Calculated properties

Q: What does LDA give for the (11-20) surface plane of MnFeNi (P3m1, no. 156) (3.6 Å thick film) (remark: doubtful)?
A: The density of electronic states g(E) within roughly 0.2 eV on either side of the Fermi level is 1.215 states/eV per atom, the spin polarization P close to the Fermi level is -14.33 % and the max. atomic spin moment ms is 3.439 μ_B.

Task: estimate the r2SCAN result for Mg2Zn2H5F3 (Cm, no. 8).
Answer: calculated band gap 3.0 eV

Task: estimate the PET-OMat-S (machine-learned potential) result for the (010) surface plane of β-LiAsSe2 (13.5 Å thick film).
Answer: surface energy σ 0.2 J/m²

Q: What does PBE+rVV10L give for HfSnO4 (P2/c, no. 13) (remark: doubtful: it includes the strain energy of another functional's geometry)?
A: The enthalpy of formation is -2.6 eV/atom.

Task: estimate the GFN1-xTB (tight binding) result for chlorine incorporated on the sulfur sublattice (next to 2 Nb and 1 Ti) in TiNbS4 (Cmmm, no. 65) (1 of 16 replaced).
Answer: density of electronic states g(E) within roughly 0.4 eV on either side of the Fermi level 0.859 states/eV per atom

Task: estimate the PBE result for the (11-20) surface plane of ScInAlN3 (P3m1, no. 156) (4.7 Å thick film).
Answer: surface energy σ 2.2 J/m²

Measurements on Al0.75Ga0.25N (alloy, wurtzite, P63mc) find a band gap of 5.25 eV (film, 300 K, deep-UV photoluminescence).
Q: What does LDA give for a neutral nitrogen vacancy (next to 4 Al and 2 Ga) in Al3GaN4 (Pm-3m, no. 221) (32 atoms per supercell)?
A: The calculated maximum bandgap in the neighbourhood of the Fermi energy is 1.466 eV and the calculated energy gap between occupied and unoccupied states is 0.000 eV.

Task: estimate the PET-MAD-S 1.6 (machine-learned potential) result for neutral tin on the titanium site in hexagonal Ti3Sn (supercell of 24 atoms, under tin-rich conditions).
Answer: formation energy 0.1 eV

Experimentally, SiO2 (amorphous) has a mean surface energy of 0.27 J/m² (surface enthalpy).
Task: estimate the PBE+D3 result for the (110) surface of stishovite (SiO2) (P42/mnm) (15.0 Å film) (remark: doubtful: it includes the strain energy of another functional's geometry).
Answer: surface energy σ 1.7 J/m²

Task: estimate the PBE result for silver incorporated on the lead sublattice in cubic PbF2 (1 of 8 replaced).
Answer: lattice parameter a 5.932 angstrom, ⟨dNN⟩ (dopant site, 8-fold coordination) 2.593 angstrom and relative change in mean atomic volume -2.985 %

Q: What does PBEsol give for a neutral titanium vacancy in C15 TiCo2 (24 atoms per supercell)?
A: The density of electronic states g(E) within roughly 0.4 eV on either side of the Fermi level is 1.404 states/eV per atom.

Q: What does r2SCAN give for KLi3 (Fm-3m)?
A: The density of electronic states g(E) within roughly 0.4 eV on either side of the Fermi level is 0.580 states/eV per atom.